At the DFT-PBEsol level, K$_3$WO$_3$F$_3$ (R3) shows a bulk modulus of 35 GPa. At the PET-OMAD-S (machine-learned potential) level, ZnAl$_2$SnSb$_4$ (I$\bar{4}$2m) shows a bulk modulus of 46 GPa. At the PET-MAD-S 1.6 (machine-learned potential) level, Cs4Br3I (Cmmm) shows a bulk modulus of 10 GPa. According to DFT-PBEsol, KRhS$_2$ (R$\bar{3}$m) has a bulk modulus of 72 GPa. At the PET-OMAD-S (machine-learned potential) level, B20 nickel monosilicide shows a bulk modulus of 182 GPa. Measurements on it find a bulk modulus of 161 GPa (powder, diamond anvil cell XRD at room temperature). According to DFT-PBEsol, PbGeSi$_6$ (R3m) has a bulk modulus of 77 GPa. At the DFT-HSE06 level, Zr$_2$GaSb$_3$ (P$\bar{4}$m2) shows a bulk modulus of 100 GPa. At the PET-OMAD-S (machine-learned potential) level, Nb$_3$AlCN (P$\bar{3}$m1) shows a bulk modulus of 193 GPa. At the DFT-PBEsol level, Rb$_2$Cs$_2$Zn$_4$AsP$_3$ (Cm) shows a bulk modulus of 38 GPa. According to SevenNet-l3i5 (machine-learned potential), Ba2CrO4 (I4/mmm) has a bulk modulus of 75 GPa. According to DFT-HSE06, Mg$_2$Y (P6/mmm) has a bulk modulus of 39 GPa. At the DFT-PBEsol level, YAu$_2$ (I4/mmm) shows a bulk modulus of 115 GPa. According to DFT-PBEsol, B2NP (I-42d) has a bulk modulus of 243 GPa. According to DFT-PBEsol, Sc$_6$Ir$_3$NiPd$_2$ (Cmmm) has a bulk modulus of 149 GPa. At the DFT-PBEsol level, Mg$_3$HfZr$_2$Ni$_6$ (Immm) shows a bulk modulus of 134 GPa. At the DFT-PBEsol level, Sc$_2$Ni$_2$Sn (Cmmm) shows a bulk modulus of 104 GPa. At the MACE-MPA-0 (machine-learned potential) level, BaCa$_2$O$_3$ (Immm) shows a bulk modulus of 86 GPa. At the DFT-PBEsol level, MgWPt$_2$ (P4/mmm) shows a bulk modulus of 195 GPa. According to DFT-HSE06, Rh$_2$ZnMg (P4/mmm) has a bulk modulus of 151 GPa. At the PET-OMat-S (machine-learned potential) level, HfTa$_2$Nb$_3$N$_6$ (P$\bar{6}$m2) shows a bulk modulus of 324 GPa. According to DFT-PBEsol, Cs3AuBr2 (I4/mmm) has a bulk modulus of 12 GPa. According to PET-OMAD-S (machine-learned potential), CoAl (R-3m) has a bulk modulus of 180 GPa. As measured, CoAl (Pm-3m) has a bulk modulus of 162 GPa. At the rVV10 level, FeTaSe$_3$ (P2$_1$/m) (remark: not the ground state) shows a bulk modulus of 41 GPa. According to DFT-PBEsol, TiRu$_3$ (P6$_3$/mmc) has a bulk modulus of 274 GPa.